DFT results

When Au2LaPd3 (P6/mmm) is calculated with HISS, the calculated bandgap is 0.00 eV.

We ran DFT (PBEsol) on cubic antiperovskite GeOSr3 (Pm-3m) and found that its calculated bandgap is 0.00 eV.

We ran HSE06 hybrid DFT on HgSiTe (P3m1) and found that its calculated bandgap is 0.00 eV.

We ran HSE06 hybrid DFT on AgRhRu4 (P-6m2) and found that its calculated bandgap is 0.00 eV.

When CoO2Pt (R-3m) (biaxially strained by +1.5% in the (10-10) plane) is calculated with r2SCAN+SOC, the calculated bandgap is 0.00 eV. Experimentally, unstrained CoO2Pt (delafossite 3R, R-3m) has a band gap of 0 eV (metallic, no gap).

We ran HSE06 hybrid DFT on HfO4Pb2 (P42/mbc) and found that its calculated bandgap is 3.27 eV.

We ran HSE06 hybrid DFT on CuAu-ordered AlCuS2 and found that its calculated bandgap is 2.80 eV. In experiments on AlCuS2 (I-42d), the band gap is 3.5 eV (optical absorption and thermoreflectance).

When AlGaIn2P2Sb2 (Cm) is calculated with AM05, the calculated bandgap is 0.27 eV.